Calculated properties

revTPSS gives Sb substituting for Zn in HgZnS2 [R3m] (1 in 7) a theoretical widest gap near the Fermi level of 0.791 eV and a theoretical gap between filled and empty levels of 0.000 eV.

DFT (LDA) predicts that the TiMoFe₂ (1 1 0) surface [No. 123] (4.2 Å film) (remark: doubtful) has a work function of 4.27 eV.

SCAN gives ordered Al₀.₅In₀.₅ [No. 123] a theoretical band gap of 0.00 eV.

r²SCAN+D3(BJ) predicts that fluorine on the carbon site (F_C) (site 3 of 4) in Zr₂Ta₅C₇ [No. 12] (1 in 21) (remark: doubtful: it includes the strain energy of another functional's geometry) has a substitution energy of -2.39 eV.

optB86b-vdW gives a film with its surfaces parallel to the (001) planes of MoPt (about 10 Å thick ({10-10} on the underlying hexagonal axes)) a density of states within about 0.2 eV of the Fermi level of 0.927 states/eV per atom.

DFT-r2SCAN predicts that the hexagonal La₂O₂S (101̄1) surface (9.3 Å film) has an ionization energy of 5.00 eV.

PBE0@PBE predicts that a 2D sheet of ordered W₀.₅Mo₀.₅Se₂ [No. 59] (1 layer) has a theoretical band gap of 2.74 eV. Experiment gives W0.5Mo0.5Se2 (monolayer, P63/mmc) an optical gap of 1.65 eV (monolayer, 12 K, photoluminescence).

DFT-PBEsol predicts that calcite-type AlBO3 [R-3c] has a lattice constant a of 4.478 Å and a lattice constant c of 13.72 Å. As measured, it has a = 4.464, c = 13.745 Å (diffraction).

DFT-PBE gives the (10-10) surface of Hf2ZrC3 [P-3m1] (11.4 Å film) a mean distance to the nearest neighbour of 2.223 Å, a distance between the film's outermost nuclei of 10.08 Å and a shortest distance between two atoms of 2.129 Å.

DFT-PBEsol gives the GeSb₂Te₄ (101̄1) surface [No. 166] (11.0 Å film) a work function of 4.37 eV.

DFT-r2SCAN predicts that the B1 RbF (0 0 1) surface (23.0 Å film) has a surface energy of 0.19 J/m².

DFT (LDA) predicts that the Na₂Au (1 0 1) surface [No. 140] (4.3 Å film) has a density of states within about 0.2 eV of the Fermi level of 0.358 states/eV per atom.

DFT-PBEsol predicts that zinc-blende GaSb [F-43m] (remark: doubtful: the k-mesh, or the interpolation on it, may be too coarse) has a longitudinal speed of sound in a polycrystal of 3.599 km/s, a transverse speed of sound in a polycrystal of 1.939 km/s and an elastic Debye temperature of 210.8 K. In the lab, GaSb (F-43m) shows a longitudinal speed of sound of 4.26 km/s (298 K), a transverse speed of sound of 2.52 km/s and a Debye temperature of 266 K.

DFT-PBE gives the MnP-type WP (0 0 1) surface (9.3 Å film) a density of states within about 0.2 eV of the Fermi level of 0.530 states/eV per atom.

CHGNet 0.3.0 (machine-learned potential) gives the alpha-Fe (1 1 0) surface (12.0 Å film) a surface energy of 1.16 J/m². In the lab, Fe (bcc, Im-3m) shows a mean surface energy of 2.1 J/m².

PET-OMat-S (machine-learned potential) gives Ni₂Cu₃ [No. 12] a shear modulus (Hill average) of 68.50 GPa, a Young's modulus (Hill average) of 181.2 GPa, a Poisson's ratio (Hill average) of 0.323, a longitudinal speed of sound in a polycrystal of 5.373 km/s, a transverse speed of sound in a polycrystal of 2.750 km/s and an elastic Debye temperature of 408.8 K.